Q: What does r2SCAN give for La<sub>3</sub>BiO<sub>6</sub> (P2<sub>1</sub>/m)?
A: The K<sub>0</sub> is 113 GPa.

Q: What does HSE06 give for CaFeO(AsO<sub>4</sub>) (P2<sub>1</sub>2<sub>1</sub>2<sub>1</sub>)?
A: The average volume per atom is 12.7 Å^3/atom.

Q: What does r2SCAN give for ErMnSi (Pnma)?
A: The shear elastic modulus is 61 GPa and the elastic modulus is 149 GPa.

As measured, CoAsS (Pca21) has a volume of 14.51 Å³/atom (diffraction).
Task: estimate the r2SCAN result for cobaltite (CoAsS).
Answer: average volume per atom 14.4 Å^3/atom

Task: estimate the r2SCAN result for Tm<sub>2</sub>Mn<sub>12</sub>InSn<sub>11</sub> (10-10) (P-6m2).
Answer: surface energy σ 0.92 J/m²

Task: estimate the r2SCAN result for Sr<sub>3</sub>TeO<sub>4</sub>Br<sub>2</sub> (Amm2).
Answer: net magnetic moment μ 0.00 μB/atom

Q: What does the RPA on the bulk modulus (on r²SCAN's orbitals) give for NbMoC (Fdd2)?
A: The random phase approximation (RPA) bulk modulus B is 273 GPa.

Q: What does r2SCAN give for Ti<sub>3</sub>CuO (Cmcm)?
A: The net magnetic moment μ is 0.00 μB/atom.

Task: estimate the r2SCAN result for Zr<sub>5</sub>NbC<sub>6</sub> (C2/m).
Answer: average volume per atom 12.7 Å^3/atom

Task: estimate the r²SCAN+rVV10 result for AgIn3As2Te2 (P-4m2).
Answer: net magnetic moment μ 0.00 μB/atom

Task: estimate the r2SCAN result for Ca2InSbN4 (Pmn21).
Answer: formation energy per atom -0.49 eV/atom

Task: estimate the r2SCAN result for Bi<sub>2</sub>NiMnO<sub>6</sub> (P2<sub>1</sub>/c).
Answer: formation energy per atom -1.49 eV/atom